Computed values

| compound | symmetry | case | theory | remark | result | expt. |
|---|---|---|---|---|---|---|
| Y2Rh3Ge | R-3m | La_{Y} center, 1 out of 8 | r²SCAN | - | substitutional energy 0.26 eV | - |
| D019 Co3Pt | - | (0001) facet, 4.1 Å thick film | r2SCAN+SOC | - | magnetic moment per atom 1.64 μB per atom | - |
| rutile MgF2 | P42/mnm | (101) surface, 12.8 Å film | HSE | - | electron affinity χ 1.68 eV | - |
| MnBe5Te6 | Cm | - | SCAN+rVV10 | doubtful: it includes the strain energy of another functional's geometry | ΔE_mix vs. F-43m BeTe and F-43m MnTe 19.67 meV per atom | - |
| chalcopyrite magnesium germanium arsenide | - | - | HSE | - | computed largest Eg near the Fermi energy 1.496 eV; computed energy of the lowest unoccupied state relative to the highest occupied state 1.496 eV | - |
| ordered Sr0.5Ca0.5Bi3 | P4/mmm | Cd_{Bi} center (next to 8 Bi and 4 Sr), 1 out of 24 | HSE | doubtful | average DOS within approximately ±0.4 eV of the Fermi level 0.452 states/eV per atom | - |
| RbK2TeH | P4/mmm | Bi_{Te} center, 1 out of 8 | GGA-PBEsol | - | substitutional energy 2.57 eV | - |
| Ni5GeSi | P4/mmm | Bi_{Ge} center, 1 out of 4 | HSE | - | substitutional energy 1.56 eV | - |
| ordered Cd0.8Zn0.2Se | R3m | (11-20) facet, 8.5 Å thick film | r2SCAN+D3(BJ) | - | computed band gap 1.85 eV | - |
| Sn3Br2I4 | P-3m1 | Ag substituting for Sn (next to 3 Br and 3 I), 1 in 12 | rVV10 | - | computed largest Eg near the Fermi energy 1.616 eV; computed energy of the lowest unoccupied state relative to the highest occupied state 0.000 eV | - |
| Fe2Pt2Ni5 | C2/m | (100) facet, 12.0 Å thick film | vdW-DF-cx | - | average DOS within approximately ±0.2 eV of the Fermi level 1.152 states/eV per atom; spin polarisation near the Fermi level -69.76 %; maximum local spin moment 2.825 μB | - |
| ReAl12 | Im-3 | (001) facet, 7.5 Å thick film | r²SCAN | doubtful | vacuum work function 3.96 eV | - |
| HfGe2SiO8 | Pm | V_{Si}⁰ center, periodic cell with 48 atoms | N12 | doubtful: the moment doesn't fit the electron count, so bands are partly filled on this k-mesh | total magnetization of the cell 2.261 μB; maximum local spin moment 0.600 μB | - |
| CaLaAgTe3 | P2_1/m | (110) facet, 7.7 Å thick film | HSE | - | computed band gap 1.72 eV | - |
| W3P | C2 | S_{P} center, 1 out of 8 | SOGGA | - | average DOS within approximately ±0.4 eV of the Fermi level 0.592 states/eV per atom | - |
| Sc2PtSn | P4/mmm | (110) facet, 9.3 Å thick film | PET-OMAD-S (machine-learned potential) | - | surface formation energy 0.94 J/m² | - |
| Rb2PtBr2I4 | I4/mmm | Cl substituting for Br, 1 in 8 | HSE | doubtful: it includes the strain energy of another functional's geometry | substitutional energy -0.16 eV | - |
| Ga2S2Te | I4_1md | - | WC | - | formation enthalpy -0.56 eV atom⁻¹ | - |
| Sr2OTe | Cmcm | (110) surface, 8.1 Å film | r2SCAN+D3(BJ)-ATM | - | ionization potential 4.30 eV | - |
| Nb2PdSi2 | P4/mbm | (101) facet, 12.7 Å thick film | rev-vdW-DF2 | - | average DOS within approximately ±0.2 eV of the Fermi level 0.630 states/eV per atom | - |
| magnesium orthogermanate (Mg2GeO4) | I4_1/amd | Ti_{Mg} center, 1 out of 8 | MS-B86bl | doubtful: it includes the strain energy of another functional's geometry | substitutional energy 1.46 eV | - |
| Ca3FeN3 | P6_3/m | - | r²SCAN | - | unit-cell parameter a 7.167 angstrom; lattice parameter c 4.962 angstrom | - |
| ordered PbTe0.5Se0.5 | Pmmm | - | HSE | - | formation enthalpy -0.52 eV atom⁻¹ | - |
| Pb3SeTe2 | Immm | Cl_{Te} center, x_Cl = 10% | HSE | - | computed energy of the lowest unoccupied state relative to the highest occupied state 0.000 eV | - |
| magnesium boron nitride (Mg3BN3) | P4/mmm | - | HISS | - | computed largest Eg near the Fermi energy 2.033 eV; computed energy of the lowest unoccupied state relative to the highest occupied state 2.033 eV | - |
| IrSiTe | P2_1/c | (001) facet, 11.6 Å thick film | HSE | - | computed band gap 0.00 eV | - |
| ordered Zr0.8Ti0.2C | R-3m | N_{i}⁰ center, periodic cell with 30 atoms | r2SCAN+SOC | - | average DOS within approximately ±0.4 eV of the Fermi level 0.162 states/eV per atom | - |
| Ca2Cu7Al3 | P2/m | - | HSE | - | average DOS within approximately ±0.4 eV of the Fermi level 0.353 states/eV per atom | - |
| alpha-tin selenide | - | - | r2SCAN+rVV10 | - | unit-cell parameter a 11.59 angstrom; lattice constant b 4.130 angstrom; lattice parameter c 4.572 angstrom; volumetric mass density 5.997 g cm⁻³; average nearest-neighbor distance 2.755 angstrom; average layer-to-layer distance 5.797 angstrom | a = 11.515, b = 4.159, c = 4.451 Å (on the paper's own axes), density 6.18 g/cm³ (orthorhombic) |
| Pd6Ge2As | P31m | Pb_{Ge} center, 1 out of 12 | WC | doubtful: it includes the strain energy of another functional's geometry | substitutional energy 1.21 eV | - |
| ordered Ta0.375Nb0.625 | Im-3m | - | r2SCAN+SOC | - | average DOS within approximately ±0.4 eV of the Fermi level 1.367 states/eV per atom | - |
| InGa2As2Sb | Cm | - | r²SCAN | - | atomic volume 26.5 Å³/atom | - |